DFT results

At the HSE03 level, AgCoZnGa [F-43m] shows a magnetic moment of 0.4 Bohr magnetons per atom. According to DFT-HSE06, Co3Ga2Sr [P6/mmm, No. 191] (remark: doubtful) has a magnetic moment of 0.8 Bohr magnetons per atom. At the HISS level, CoFeNi2 [P4/mmm, No. 123] (-1% (001) biaxial strain) (remark: doubtful: it relaxed to a cell whose proportions differ from the given one's by over 8%) shows a magnetic moment of 1.6 Bohr magnetons per atom. According to r2SCAN+SOC, CrMoPt8 [P4/m] has a magnetic moment of 0.2 Bohr magnetons per atom. At the DFT-r2SCAN level, As2GdLi3 [P-3m1, No. 164] shows a magnetic moment of 1.2 Bohr magnetons per atom. According to DFT-PBEsol, MnPd2Pt [P4/mmm] has a magnetic moment of 1.0 Bohr magnetons per atom. At the DFT-HSE06 level, Au4HfMn [P4/mmm, No. 123] (P = 4 GPa) shows a magnetic moment of 0.7 Bohr magnetons per atom. At the rSCAN level, CsCl-type cobalt monosilicide (-2.25% (001) biaxial strain) shows a magnetic moment of 0.4 Bohr magnetons per atom. According to r2SCAN+SOC, COV2 [P4/mmm, No. 123] (remark: not the ground state; doubtful) has a magnetic moment of 0.3 Bohr magnetons per atom. According to AM05, GeNi5 [C2/m, No. 12] has a magnetic moment of 0.1 Bohr magnetons per atom. According to PBEsol+SOC, Heusler MnCo2Si [Fm-3m] (-1% biaxial strain in the (001) plane) has a magnetic moment of 1.2 Bohr magnetons per atom. Measurements on unstrained MnCo2Si (Heusler L2_1, Fm-3m) find a saturation moment per atom of 1.25 μB (low temperature magnetometry). At the HSE12s level, Ge2MnSe4 [R-3m] (at 1 GPa) shows a magnetic moment of 0.6 Bohr magnetons per atom. At the LAK level, CuAl2-type iron digermanide (P = 9 GPa) shows a magnetic moment of 0.5 Bohr magnetons per atom. At the WC level, AgFeO6Sr2 [R-3, No. 148] shows a magnetic moment of 0.4 Bohr magnetons per atom. According to rVV10, MoTeS4 [P2/m] (remark: doubtful: it relaxed to a cell whose proportions differ from the given one's by over 8%) has a magnetic moment of 0.1 Bohr magnetons per atom. According to PBEsol+SOC, Fe2Ga2S5 [P-3m1, No. 164] (+2.4% uniaxial deformation along [11-20], cell otherwise fixed) (remark: not the ground state) has a magnetic moment of 0.8 Bohr magnetons per atom. According to DFT-HSE06, NaFeO3 [R-3c] (remark: not the ground state) has a magnetic moment of 0.0 Bohr magnetons per atom. According to rVV10, HfS2Se4V2 [P3m1, No. 156] has a magnetic moment of 0.2 Bohr magnetons per atom. At the DFT-PBEsol level, GeMnZn [I4/mmm, No. 139] shows a magnetic moment of 0.7 Bohr magnetons per atom. At the DFT-r2SCAN level, W3Fe5 [P4/mmm] (at 4.5 GPa) shows a magnetic moment of 1.3 Bohr magnetons per atom. At the rVV10+SOC level, AuCrSe4 [P2/m, No. 10] shows a magnetic moment of 0.0 Bohr magnetons per atom. According to DFT-r2SCAN, Ir2MnGa [P4/mmm] (on the lattice of Ir2ZnGa) has a magnetic moment of 1.1 Bohr magnetons per atom. According to DFT-PBEsol, Al2CoIr [Fm-3m, No. 225] (fixed IrRhAl2 cell) has a magnetic moment of 0.0 Bohr magnetons per atom. According to DFT-PBEsol, nickel orthosilicate spinel (+1.5% (111) biaxial strain) has a magnetic moment of 0.6 Bohr magnetons per atom. According to r2SCAN+rVV10, manganese aluminum boride MAB phase [Cmmm, No. 65] has a magnetic moment of 0.2 Bohr magnetons per atom. At the DFT-PBEsol level, Zr4Cu3PdAl4 [P2/m] shows a magnetic moment of 0.2 Bohr magnetons per atom. At the DFT-HSE06 level, VNi2 [Cmcm] shows a magnetic moment of 0.4 Bohr magnetons per atom. According to DFT-HSE06, O6Ti2W [C2, No. 5] has a magnetic moment of 0.2 Bohr magnetons per atom. According to DFT-HSE06, InMnSn [P4/nmm, No. 129] has a magnetic moment of 1.3 Bohr magnetons per atom. At the DFT (LDA) level, FeNiPt2 [P4/mmm, No. 123] shows a magnetic moment of 1.1 Bohr magnetons per atom. According to DFT-HSE06, Cl6MgMo [R-3, No. 148] has a magnetic moment of 0.2 Bohr magnetons per atom. At the r2SCAN+rVV10 level, AlMoO4 [Cmmm, No. 65] (fixed MoInO4 cell) shows a magnetic moment of 0.2 Bohr magnetons per atom.